{"compound": "ordered Ba0.5Ca0.5Te", "space_group": "R-3m", "method": "PBEsol", "volume per atom [Å³ per atom]": 36.3}
{"compound": "Ga2ZnCuBa2", "space_group": "P-6m2", "method": "r2SCAN", "average DOS within approximately ±0.2 eV of the Fermi level [states/eV per atom]": 0.930, "direction-averaged ωp [eV]": 4.092, "ab-plane unscreened plasma frequency [eV]": 4.867, "(ρλ)_avg over directions [10⁻¹⁶ Ω m²]": 15.50, "(ρλ)_ab [10⁻¹⁶ Ω m²]": 11.66}
{"compound": "defect chalcopyrite In2ZnSe4", "method": "r2SCAN+D3(BJ)", "volume per atom [Å³ per atom]": 26.8, "observed": "volume 26.60 Å³/atom (diffraction)"}
{"compound": "AuSbO4", "space_group": "C2/c", "method": "r2SCAN", "calculated density [g/cc]": 6.422, "mean distance to the closest neighbouring atom [angstrom]": 1.967, "a [angstrom]": 8.712, "b-axis lattice constant [angstrom]": 7.016, "unit-cell edge length c [angstrom]": 6.490, "interaxial angle β in the conventional cell [degrees]": 93.69}
{"compound": "layered perovskite MnRb2F4", "method": "MACE-MPA-0 (machine-learned potential)", "remark": "not the ground state; without LO-TO splitting", "maximum zone-center phonon frequency (no LO-TO splitting) [cm⁻¹]": 362}
{"compound": "AsOF", "space_group": "P-1", "system": "at 4 GPa", "method": "r2SCAN+D3(BJ)", "volume per atom [Å³ per atom]": 13.0}
{"compound": "Ba2N2F", "space_group": "C2/c", "system": "+1% biaxial strain parallel to (001)", "method": "PBEsol", "lowest zone-center optical phonon frequency (negative if imaginary) [cm⁻¹]": 62.38}
{"compound": "Zr3CN2", "space_group": "Cm", "method": "SOGGA11", "average DOS within approximately ±0.2 eV of the Fermi level [states/eV per atom]": 0.465}
{"compound": "TlHIBr", "space_group": "Ima2", "method": "r2SCAN", "harmonic average of the effective mass of holes over crystal directions [mₑ]": 0.513, "highest zone-center phonon frequency of the computed cell [cm⁻¹]": 1203, "energy relative to the composition-weighted average of TlHBr2 and TlHI2 in their I4/mcm forms [meV per atom]": -0.072}
{"compound": "Al4NbLu", "space_group": "F-43m", "method": "rev-vdW-DF2", "remark": "without LO-TO splitting", "maximum zone-center phonon frequency (no LO-TO splitting) [cm⁻¹]": 484}
{"compound": "ThNCl", "space_group": "R-3m", "method": "r2SCAN", "highest zone-center phonon frequency of the computed cell [cm⁻¹]": 601.4}
{"compound": "HfNbCAl", "space_group": "P6_3mc", "method": "PBEsol", "compression modulus [GPa]": 166}